r²SCAN+rVV10 run on YCaPS (space group R3m) finished: energy above competing phases = 86 meV/atom
Boltzmann transport with scattering in proportion to the density of states (r²SCAN's bands fitted to HSE06's, with spin-orbit coupling) run on RhPTe (space group Pbca), temperature: 600, bands: hse06, doping: 21 finished: Seebeck coefficient with 10²¹ electrons per cm³ at 600 K, with scattering in proportion to the density of states = -26 μV/K, Seebeck coefficient with 10²¹ holes per cm³ at 600 K, with scattering in proportion to the density of states = 3 μV/K
HSE06 run on BeRe2O8 (space group P-3m1) finished: theoretical least direct gap = 5.08 eV
HSE06 with spin-orbit coupling where it matters, averaged at 300 K run on orthorhombic GeS (space group Pnma) finished: mean hole mass in HSE06 = 0.99 mₑ; vs measured: hole mass 2.44 m_e (orthorhombic layered, along c, 77 K, ARPES)